First-principles data

compound  space group  system  theory  result  experimental value
Sm3GaO6  Cmc21  -  r2SCAN  largest coupling of a longitudinal thickness vibration 0.2 %; largest longitudinal piezoelectric strain coefficient 2.6 pC/N; largest longitudinal piezoelectric stress coefficient 0.25 C/m²; largest transverse coefficient e31,f of a clamped film 0.38 C/m²; largest longitudinal piezoelectric voltage coefficient 20.8 mV m/N; largest harvesting figure e31,f²/ε 1.2 GPa  -
C₄N₆  Cmce  -  DD-r2SCANH  excess of the least direct gap over the band gap by DD-r2SCANH 0.00 eV  -
MgTa3Fe8  P3m1  -  r2SCAN  energy of formation -0.02 eV per atom  -
CaFeOSe  Pnma  -  r2SCAN, at 300 K with vibrations  volume at 300 K with vibrations by r2SCAN 18.99 Å³ per atom  -
ordered Hg₀.₂Cd₀.₈Te  I-4  -  HSE06  calculated least direct gap 1.17 eV; density 6.05 g/cm³; energy above competing phases 3 meV/atom  Hg0.2Cd0.8Te (alloy, F-43m): band gap = 1.05 eV (300 K, optical transmission)
Sb2AsS2  C2/m  -  r2SCAN's bands fitted to HSE06's (with spin-orbit coupling)  band gap of the bands used, in HSE06 with spin-orbit coupling 0.59 eV  -
potassium lead titanium oxide K₂Pb₂Ti₂O₇  P-3  -  r2SCAN  density 4.75 g/cm³; energy above competing phases -3 meV/atom; cohesive energy 5.22 eV/atom  -
copper aluminum telluride CuAlTe₂  I-42d  temperature: 900, bands: hse06, carriers: electrons, doping: 19  AMSET without the carriers' screening of phonons (r2SCAN's bands fitted to HSE06's, with spin-orbit coupling)  rate at which polar phonons scatter electrons in the pure crystal at 900 K 72.1 per ps; Seebeck coefficient with 10¹⁹ electrons per cm³ at 900 K by AMSET -491 μV/K  -